compound, space group, system, method, result, measured
wurtzite GaAs, P63mc, -, r2SCAN, bulk modulus 74 GPa, "GaAs (zincblende, F-43m): bulk modulus = 74.8 GPa"
Mg3Al2N4, C2/c, uniaxial strain ε = -1.5% along [001], PBE+D3(BJ), "energy relative to the unstrained cell 0.978 meV/atom; uniaxial stress, positive in tension -1.877 GPa", -
NbWTi2O8, Immm, uniaxial strain ε = +1.5% along [100], r2SCAN, lattice constant a 5.927 Å; lattice constant b 6.601 Å; lattice constant c 6.782 Å; density 6.264 g/cm³; mean distance to the nearest neighbour 1.979 Å; shortest distance from Ti to its first shell of neighbours 1.970 Å, -
GaAlN2, P3m1, -, r2SCAN, volume 11 Å³ per atom, -
TaNbN2, C2, -, r²SCAN+rVV10, theoretical band gap 0.0 eV, -
Zn2STe, R3m, uniaxial strain ε = +2.25% along [0001], HSE06, theoretical smallest direct gap 1.118 eV, -
cubic BP, -, uniaxial strain ε = -1.5% along [111], PBEsol, volume 11 Å³ per atom, unstrained BP (F-43m): volume = 11.77 Å³/atom (diffraction)
MgZnO2, P4/mmm, (001)-plane biaxial strain: +3%, GW (G₀W₀@PBE), theoretical band gap 2.5 eV, Mg0.5Zn0.5O (alloy): band gap = 4.5 eV (film)
TiPtSi2, P4/mmm, using the TiNiSi2 cell parameters, BLYP, theoretical band gap 0.0 eV, -
GaAlO3, Cm, uniaxial strain ε = +2% along [001], PBEsol, lattice constant a 11.93 Å; lattice constant b 2.983 Å; lattice constant c 5.837 Å; density 4.777 g/cm³; mean distance to the nearest neighbour 1.833 Å; shortest distance from Ga to its first shell of neighbours 1.824 Å, -
GaAl2BN4, Pmm2, -, rev-vdW-DF2, lattice constant a 2.993 Å; lattice constant b 6.949 Å; lattice constant c 5.277 Å; density 2.882 g/cm³; mean distance to the nearest neighbour 1.676 Å, -
HgSiNSb, P3m1, -, r²SCAN+rVV10, volume 21 Å³ per atom, -
RuTi, Pm-3m, using the RuAl cell parameters, optB88-vdW, elastic constant C44 106.0 GPa; Poisson's ratio (Hill average) 0.308; longitudinal speed of sound in a polycrystal 7.160 km/s; transverse speed of sound in a polycrystal 3.774 km/s; elastic Debye temperature 525.7 K, -
Zr4WC5, R-3m, uniaxial strain ε = +3% along [0001], MACE-MPA-0 (machine-learned potential), "energy relative to the unstrained cell 14.93 meV/atom; uniaxial stress, positive in tension 12.24 GPa", -
Ba2LuMn3O7, Pmmm, -, PBE+U, energy of formation -2.7 eV per atom, -
Li3Ag3I5Br, P3m1, -, r2SCAN, theoretical smallest direct gap 2.121 eV, -